r2SCAN and r2SCAN+rVV10 gives antimony selenide (Sb₂Se₃) [No. 14] a high-frequency dielectric constant of 10.8, an ionic dielectric constant ε_ion of 8.66, a refractive index n of 3.28, a n_max − n_min of 0.690, a R (below Eg) of 0.284 and an electronic polarizability volume of 26.2 Å³ per formula unit. Experimentally, Sb2Se3 (Pnma) has a refractive index of 4.939 (at 800 nm, crystalline state, ellipsometry). Experimentally, Sb2Se3 (Sb2S3 type, Pnma) has an electronic permittivity of 15.1 (single crystal, along c, 90 K, infrared reflectivity). HSE gives half-Heusler LuNiSb a high-frequency dielectric constant of 15.1, a refractive index n of 3.89, a n_max − n_min of 0.000, a R (below Eg) of 0.349 and an electronic polarizability volume of 11.9 Å³ per formula unit. HSE gives C₅H₁₂CdCl₃N [No. 9] a high-frequency dielectric constant of 2.73, a refractive index n of 1.65, a n_max − n_min of 0.045, a R (below Eg) of 0.061 and an electronic polarizability volume of 20.1 Å³ per formula unit. HSE gives stillwellite-type barium borophosphate a high-frequency dielectric constant of 2.69, a refractive index n of 1.64, a n_max − n_min of 0.031, a R (below Eg) of 0.059 and an electronic polarizability volume of 8.86 Å³ per formula unit. HSE predicts that chalcopyrite LiInTe2 [I-42d] has a high-frequency dielectric constant of 6.25, a refractive index n of 2.50, a n_max − n_min of 0.076, a R (below Eg) of 0.184 and an electronic polarizability volume of 19.8 Å³ per formula unit. r²SCAN gives LiP [P21/c] a high-frequency dielectric constant of 9.17, an ionic dielectric constant ε_ion of 7.15, a refractive index n of 3.03, a n_max − n_min of 0.275, a R (below Eg) of 0.254 and an electronic polarizability volume of 5.47 Å³ per formula unit. HSE gives potassium pentafluorobismuthate(III) (K₂BiF₅) [No. 62] a high-frequency dielectric constant of 2.27, a refractive index n of 1.51, a n_max − n_min of 0.054, a R (below Eg) of 0.041 and an electronic polarizability volume of 9.89 Å³ per formula unit. r²SCAN gives ZnBe₂S₃ [No. 43] a high-frequency dielectric constant of 5.14, an ionic dielectric constant ε_ion of 2.61, a refractive index n of 2.27, a n_max − n_min of 0.014, a R (below Eg) of 0.151 and an electronic polarizability volume of 13.3 Å³ per formula unit. HSE gives CaIn₂SnO₆ [No. 146] a high-frequency dielectric constant of 3.84, a refractive index n of 1.96, a n_max − n_min of 0.044, a R (below Eg) of 0.105 and an electronic polarizability volume of 15.1 Å³ per formula unit. HSE gives brannerite-type magnesium metavanadate a high-frequency dielectric constant of 4.31, a refractive index n of 2.08, a n_max − n_min of 0.303, a R (below Eg) of 0.123 and an electronic polarizability volume of 12.7 Å³ per formula unit. HSE gives ScNbPt₂Sn₂ [No. 31] a high-frequency dielectric constant of 16.3, a refractive index n of 4.04, a n_max − n_min of 0.029, a R (below Eg) of 0.364 and an electronic polarizability volume of 24.9 Å³ per formula unit. r2SCAN+rVV10 and HSE06 predicts that Mn(SeO₄)₂ [No. 12] has a high-frequency dielectric constant of 3.56, an ionic dielectric constant ε_ion of 3.95, a refractive index n of 1.89, a n_max − n_min of 0.593, a R (below Eg) of 0.094 and an electronic polarizability volume of 16.2 Å³ per formula unit. r2SCAN+U and HSE06 predicts that RbMoO(PO₄)Cl [No. 129] has a high-frequency dielectric constant of 2.82, an ionic dielectric constant ε_ion of 5.00, a refractive index n of 1.68, a n_max − n_min of 0.064, a R (below Eg) of 0.064 and an electronic polarizability volume of 14.3 Å³ per formula unit. r²SCAN predicts that Al₂GeO₅ [No. 58] (remark: has imaginary modes) has a high-frequency dielectric constant of 2.85, an ionic dielectric constant ε_ion of 4.42, a refractive index n of 1.69, a n_max − n_min of 0.019, a R (below Eg) of 0.065 and an electronic polarizability volume of 8.23 Å³ per formula unit. HSE predicts that indium monotelluride (InTe) [No. 160] has a high-frequency dielectric constant of 8.24, a refractive index n of 2.87, a n_max − n_min of 0.154, a R (below Eg) of 0.234 and an electronic polarizability volume of 12.1 Å³ per formula unit. HSE gives spinel cadmium chromite a high-frequency dielectric constant of 4.48, a refractive index n of 2.12, a n_max − n_min of 0.000, a R (below Eg) of 0.128 and an electronic polarizability volume of 10.3 Å³ per formula unit. In experiments on CdCr2O4 (Fd-3m), the electronic permittivity is 4.6 (cubic spinel, single crystal, infrared reflectivity fit). HSE predicts that SrGe(PO4)2 [C2/m] has a high-frequency dielectric constant of 2.73, a refractive index n of 1.65, a n_max − n_min of 0.022, a R (below Eg) of 0.060 and an electronic polarizability volume of 12.8 Å³ per formula unit. HSE gives La₂InSbO₇ [No. 74] a high-frequency dielectric constant of 3.96, a refractive index n of 1.99, a n_max − n_min of 0.005, a R (below Eg) of 0.110 and an electronic polarizability volume of 18.5 Å³ per formula unit. r²SCAN gives rhombohedral Lu₆UO₁₂ a high-frequency dielectric constant of 4.32, an ionic dielectric constant ε_ion of 11.0, a refractive index n of 2.08, a n_max − n_min of 0.050, a R (below Eg) of 0.123 and an electronic polarizability volume of 31.8 Å³ per formula unit. r²SCAN predicts that Ba₂SrSn₂O₇ [No. 139] has a high-frequency dielectric constant of 3.96, an ionic dielectric constant ε_ion of 20.1, a refractive index n of 1.99, a n_max − n_min of 0.010, a R (below Eg) of 0.110 and an electronic polarizability volume of 21.5 Å³ per formula unit. r²SCAN gives Sr₂ScNbO₆ [No. 12] a high-frequency dielectric constant of 4.51, an ionic dielectric constant ε_ion of 36.8, a refractive index n of 2.12, a n_max − n_min of 0.014, a R (below Eg) of 0.129 and an electronic polarizability volume of 16.9 Å³ per formula unit. HSE predicts that sodium yttrium orthosilicate (NaYSiO₄) [No. 62] has a high-frequency dielectric constant of 2.78, a refractive index n of 1.67, a n_max − n_min of 0.040, a R (below Eg) of 0.062 and an electronic polarizability volume of 8.14 Å³ per formula unit. In the lab, NaYSiO4 (hexagonal) shows a refractive index of 1.804 (at 589 nm, along c). r2SCAN and r2SCAN+rVV10 gives In2SeS2 [P-3m1] (remark: has imaginary modes) a high-frequency dielectric constant of 7.85, a refractive index n of 2.80, a n_max − n_min of 0.503, a R (below Eg) of 0.225, an electronic polarizability volume of 19.6 Å³ per formula unit and a max. polar LO freq. of 302 cm⁻¹. HSE predicts that orthorhombic lanthanum ferrite has a high-frequency dielectric constant of 5.23, a refractive index n of 2.29, a n_max − n_min of 0.031, a R (below Eg) of 0.153 and an electronic polarizability volume of 8.53 Å³ per formula unit.